DFT results

| Crystal | Symmetry | System | Method | Result | experiment |
|---|---|---|---|---|---|
| Zr6O | R-3 | - | DFT-r2SCAN | E_f -0.88 eV/atom | - |
| N2SrZn2 | #62 | - | DFT-r2SCAN | atomic volume 13.2 Å³/atom | - |
| Ge6Mn6Ti | #71 | - | DFT-r2SCAN | net magnetic moment μ 1.04 μ_B/atom | - |
| F6PbZn | #148 | - | r2SCAN+U | E_f -2.31 eV/atom | - |
| As2Cs2Mg | #63 | - | HSEsol | theoretical smallest direct gap 0.87 eV; theoretical density 4.09 g cm⁻³; formation energy ΔE_cp relative to the most competing phases 188 meV atom⁻¹ | - |
| tetragonal spinel CoO4V2 | - | - | r2SCANh | energy gap at the r²SCANh level 1.85 eV; minimum direct gap minus fundamental gap from r2SCANh 0.05 eV | - |
| EuH6LaNa | #143 | - | DFT-r2SCAN | theoretical density 4.41 g cm⁻³; formation energy ΔE_cp relative to the most competing phases 5 meV atom⁻¹; cohesive energy per atom 2.95 eV/atom | - |
| Li2RaEuH6 | P4/mmm | - | DFT-r2SCAN | theoretical density 5.44 g cm⁻³; cohesive energy per atom 2.64 eV/atom | - |
| HgSe (mercury selenide) | #86 | - | r2SCAN+rVV10 | net magnetic moment μ 0.00 μ_B/atom | - |
| Cs2IrO3 | #71 | - | r2SCAN+rVV10 | bulk modulus K 53 GPa | - |
| LaPtZn2 | #63 | no spin | DFT-r2SCAN | E_f -0.77 eV/atom | - |
| Ag5Li7Se6 | #5 | - | DFT-HSE06 | theoretical E_gap 1.84 eV | - |
| NaCl-type copper(I) bromide | - | - | DFT-HSE06 | theoretical E_gap 1.99 eV | CuBr (zincblende, F-43m): band gap 3.07 eV (4 K, two-photon absorption) |
| CoGa5Y | #123 | - | DFT-r2SCAN | theoretical E_gap 0.00 eV | band gap 0 eV (a metal, no gap) |
| Br2Pt6S5 | #119 | - | HSE06+D3 | theoretical E_gap 1.81 eV | - |
| rock-salt ThN | Fm-3m | - | linear response in PBEsol | electron-phonon coupling strength 0.46 | - |
| UPd2Ge2 | I4/mmm | - | DFT-PBE | atomic volume 18.4 Å³/atom | - |
| AcBeSi | #194 | - | DFT-r2SCAN | maximum on-site magnetic moment 0.14 μ_B; saturation magnetization 0.10 T; magnitude of the spin polarisation of the Fermi-level density of states 24 %; lowest energy among non-FM spin configurations, referenced to FM 27 meV per magnetic atom | - |
| BaIn5Ni3 | #191 | - | DFT-r2SCAN | shear modulus G 29 GPa; Young modulus 73 GPa | - |
| cubic cesium cadmium chloride | #221 | - | AFQMC on cohesion (with the RPA's size correction) | cohesive energy from auxiliary-field quantum Monte Carlo 2.99 eV/atom; correlation share of E_coh 29 % | - |
| SiTiY | #129 | - | r2SCAN+D4 | theoretical E_gap 0.00 eV | - |
| TaMo3B2C2 | Amm2 | - | DFT-r2SCAN | theoretical density 10.15 g cm⁻³; cohesive energy per atom 7.02 eV/atom; DOS at E_F 0.25 per eV per atom | - |
| AlMn9 | #26 | - | DFT-r2SCAN | E_f -0.06 eV/atom | - |
| LiSbO3 | Pnna | - | DFT-PBE | E_f -1.65 eV/atom | - |
| Zn2SiO4 (zinc silicate) | #148 | - | DD-r2SCANH with spin-orbit coupling | bandgap difference (lowest direct − fundamental, DD-r2SCANH) 0.00 eV | - |
| O7Se2Sr2 | #11 | - | r2SCANh | theoretical E_gap 5.52 eV | - |
| ClLi2O3V | #11 | - | r2SCAN+rVV10 | atomic volume 13.1 Å³/atom | - |
| Fe3Ga2Ir3 | #122 | - | DFT-r2SCAN | maximum on-site magnetic moment 3.18 μ_B; saturation magnetization 1.06 T; magnitude of the spin polarisation of the Fermi-level density of states 29 %; lowest energy among non-FM spin configurations, referenced to FM 183 meV per magnetic atom | - |
| Mn2P (dimanganese phosphide) | #129 | - | DFT-r2SCAN | theoretical density 6.12 g cm⁻³; cohesive energy per atom 3.84 eV/atom; DOS at E_F 0.452 per eV per atom | Mn2P (phase not stated): density 6.32 g/cm³ (hexagonal) |
| TiTa3Tc | I4mm | - | r2SCAN+rVV10 | theoretical density 13.63 g cm⁻³; formation energy ΔE_cp relative to the most competing phases 76 meV atom⁻¹; cohesive energy per atom 7.51 eV/atom; DOS at E_F 1.16 per eV per atom | - |
| Co2PdPt4Cu | P4mm | - | DFT-r2SCAN | theoretical density 16.05 g cm⁻³; formation energy ΔE_cp relative to the most competing phases 19 meV atom⁻¹; cohesive energy per atom 5.15 eV/atom; DOS at E_F 0.85 per eV per atom | - |
| Br6MoRb2 | #128 | - | r2SCAN+U+rVV10 | largest altermagnetic splitting between spin-up and spin-down bands 0.05 eV; E(lowest non-altermagnetic order) − E(lowest altermagnetic order) 0.8 meV per magnetic atom | - |